crystal; space group; system; method; remark; result; experiment
MgCaAsBr; Pmm2, no. 25; keeping the CaMgAsI lattice; DFT-PBEsol; -; calculated band gap E_g 0.79 eV; -
W2MoO9; Cmmm; +2.4% uniaxial strain along [010], other dimensions held; PET-OMAD-S (machine-learned potential); -; "total energy per atom referenced to zero strain 9.293 meV/atom; longitudinal stress in uniaxial tension (+) or compression (−) 8.187 GPa"; -
1T-VS2; -; keeping the VSe2 lattice; PBE+D3(BJ); -; net spin moment 0.25 μB/atom; -
Sn2Cs2Cl3Br3; P4mm, no. 99; -; vdW-DF-cx; -; calculated minimum direct band gap 0.776 eV; CsSnCl1.5Br1.5 (alloy, Pm-3m): band gap 2.26 eV (diffuse reflectance)
CrSBr; Pmmn, no. 59; +1.6% strain applied along the [001] axis; rev-vdW-DF2; -; volume per atom 22.3 A^3/atom; -
TaTiSn2O6; Pmm2, no. 25; +2% biaxial strain parallel to (001); DFT-r2SCAN; -; "density of electronic states g(E) within roughly 0.2 eV on either side of the Fermi level 0.343 states/eV per atom; total energy per atom referenced to zero strain 6.248 meV/atom; mean in-plane stress (negative in compression) 4.034 GPa"; -
VScSe2Te2; P-6m2, no. 187; -; PET-OMat-S (machine-learned potential); doubtful: it includes the strain energy of another functional's geometry; E_form -0.69 eV/atom; -
TiSnPb2O6; P4/mmm, no. 123; -; DFT-PBEsol; -; volume per atom 13.0 A^3/atom; -
InSbSTe2; R3m, no. 160; -; DFT (LDA); without LO-TO splitting; top zone-centre optical mode 217 cm⁻¹; -
InScO3; R-3c, no. 167; -; SevenNet-l3i5 (machine-learned potential); -; "single-crystal elastic constant C44 56.82 GPa; polycrystalline Poisson's ratio ν (Hill average) 0.326; polycrystalline longitudinal elastic wave velocity v_l 6.096 km s⁻¹; transverse sound velocity v_t of the polycrystalline aggregate 3.101 km s⁻¹; elastic-constant Debye temperature T_D 442.8 K"; -
NbTi3O8; C222; +1% biaxial strain in the (001) plane; DFT-PBEsol; -; maximum local spin moment 0.000 Bohr magnetons; -
Fe4NiMgO8; R3m, no. 160; -; MACE-MPA-0 (machine-learned potential); -; volume per atom 11.2 A^3/atom; -
LaAlO3; I4/mcm; -; MS2; doubtful: it includes the strain energy of another functional's geometry; E_form -3.55 eV/atom; La2Al2O6 (R-3c): formation enthalpy -3588 kJ/mol (298 K)
MoOS; F-43m, no. 216; -; CHGNet 0.3.0 (machine-learned potential); -; volume per atom 14.4 A^3/atom; -
W4VSi10; I4/mmm, no. 139; +2% biaxial strain parallel to (100); DFT-PBE; -; volume per atom 13.9 A^3/atom; -
spinel Rh2CuSe4; -; +1% biaxial strain parallel to (110); DFT-PBEsol; doubtful: the average over energy may be far from the value at the Fermi level itself, and can even change the other way; density of electronic states g(E) within roughly 0.4 eV on either side of the Fermi level 0.439 states/eV per atom; -
AgKBr2; P-3m1, no. 164; P = 1 GPa; DFT-r2SCAN; -; calculated band gap E_g 2.88 eV; -
ScAlN2; P-3m1; -0.75% biaxial strain in the (0001) plane; DFT-PBEsol; -; volume per atom 9.6 A^3/atom; -
Al2Ga; C2/c, no. 15; -; DFT-PBEsol; -; volume per atom 16.7 A^3/atom; -
high quartz (SiO2); -; +2% biaxial strain parallel to (0001), zero out-of-plane strain; HSE06@PBE; -; calculated band gap E_g 7.17 eV; unstrained SiO2 (phase not stated): band gap 8.8 eV (approximate value)
Zr2CaSrO6; Cmmm, no. 65; -; r2SCAN+rVV10; -; E_form -3.60 eV/atom; -
TiHfCl6; P312, no. 149; P = 3 GPa; PBE+D3(BJ); -; net spin moment 0.25 μB/atom; -
MgCdZn2O4; P3m1; P3m1 order with 10% unlike pairs; DFT-PBEsol; -; energy per atom referenced to the P3m1-ordered phase with 40% unlike pairs 3.578 meV/atom; -
MnGeO3; R3c, no. 161; -1.2% biaxial strain parallel to (0001); DFT-PBE; -; volume per atom 10.2 A^3/atom; unstrained MnGeO3 (Pbca): volume 12.07 Å³/atom (diffraction)
ZrSSe; -; two-dimensional structure; DFT-HSE06; -; calculated band gap E_g 1.17 eV; -
AgCaO2; Cmme, no. 67; -1.2% strain applied along the [001] axis; MACE-MPA-0 (machine-learned potential); -; volume per atom 13.7 A^3/atom; -
WNbO4; Cmmm, no. 65; -; DFT-PBE; -; distance from W to its farthest first-shell neighbor 2.055 Å; -
Mo2HfN3; P-3m1, no. 164; -; PET-OMAD-S (machine-learned potential); -; "single-crystal elastic constant C44 162.7 GPa; polycrystalline Poisson's ratio ν (Hill average) 0.339; polycrystalline longitudinal elastic wave velocity v_l 6.547 km s⁻¹; transverse sound velocity v_t of the polycrystalline aggregate 3.234 km s⁻¹; elastic-constant Debye temperature T_D 495.7 K"; -
GaInSSe; P-6m2, no. 187; -; r2SCAN+D3(BJ); -; "unit cell dimension a 3.809 Å; c-axis length 16.25 Å; density ρ 4.808 g/cm^3; avg. NN distance r_NN 2.479 Å"; -
MgAgCu; Imma; -1% uniaxial strain along [010]; PET-OMAD-S (machine-learned potential); -; volume per atom 16.2 A^3/atom; -
GaInSc2O6; R3, no. 146; -; DFT-PBE; doubtful: it includes the strain energy of another functional's geometry; E_form -2.56 eV/atom; -
sphalerite-type CdTe; -; +1% biaxial strain parallel to (111); bond-order (force field); -; "total energy per atom referenced to zero strain 1.459 meV/atom; mean in-plane stress (negative in compression) 0.681 GPa"; -